Compound, Symmetry, System, Functional, Remark, Computed band gap [eV], experiment
2H-molybdenum ditelluride, -, -, r²SCAN+rVV10, -, 0.87, band gap 1.0 eV (2H)
Cu₂Cd₀.₂Zn₀.₈GeTe₄, I-42m, randomly substituted solid solution, HSE06, -, 0.44, -
GaN0.923P0.077, F-43m, random alloy, HSE06, -, 2.07, -
InₓSc₁₋ₓTaO₄ (x = 0.9), P2/c, randomly substituted solid solution, HSE06, -, 5.34, -
V1.5Cr1.5S4, C2/m, random alloy, HSE06, -, 0.82, -
MnₓFe₁₋ₓSiO₃ (x = 0.25), P2₁/c, randomly substituted solid solution, HSE06, -, 3.26, -
ZrMo2O8, Pmn21, -, r2SCAN, -, 3.62, -
LaLuₓSc₁₋ₓO₃ (x = 0.25), Pnma, randomly substituted solid solution, HSE06, -, 5.86, -
Ba2Ta3.5Nb11.5O32, R-3, random alloy, HSE06, -, 0.64, -
ordered PtTe₀.₅Se₀.₅, R3m, -, r²SCAN+rVV10, -, 0.00, -
ZrₓPo₁₋ₓO₂ (x = 0.743), Fm-3m, randomly substituted solid solution, HSE06, "The cell didn't keep the structure that is given, since its atoms lie 0.38 Å (rms) from their sites, so its values are those of a distorted form", 4.54, -
Nb₅Pd₄P₄, I4/m, -, r2SCAN, -, 0.00, -
CdₓZn₁₋ₓSe (x = 0.114), F-43m, randomly substituted solid solution, HSE06, -, 2.33, -
V1.5In0.5O3, C2/c, random alloy, HSE06, -, 2.38, -
Ti₅TaC₄, C2/m, -, r2SCAN, -, 0.00, -
Ni₂Co₃O₈, C2/m, -, r2SCAN, -, 0.00, -
CdSe₁₋ₓTeₓ (x = 0.75), P6₃mc, randomly substituted solid solution, HSE06, -, 1.49, -
NiₓCa₁₋ₓNb₂O₆ (x = 0.333), Pbcn, randomly substituted solid solution, HSE06, -, 4.70, -
Rh₂AsTe, P4mm, -, r²SCAN+rVV10, -, 0.00, -
NaCl-type barium monoxide, -, -, r2SCAN, -, 2.38, band gap 4.2 eV (single crystal)
CuₓAg₁₋ₓAlS₂ (x = 0.75), I-42d, randomly substituted solid solution, HSE06, -, 3.06, -
Cu0.75Ag0.25AlTe2, I-42d, random alloy, HSE06, -, 2.18, -
Cs3Pr2PmS6, C2/m, -, r²SCAN+rVV10, 4f levels left out, 2.40, -
MoN2, P63/mmc, -, r2SCAN, -, 1.24, -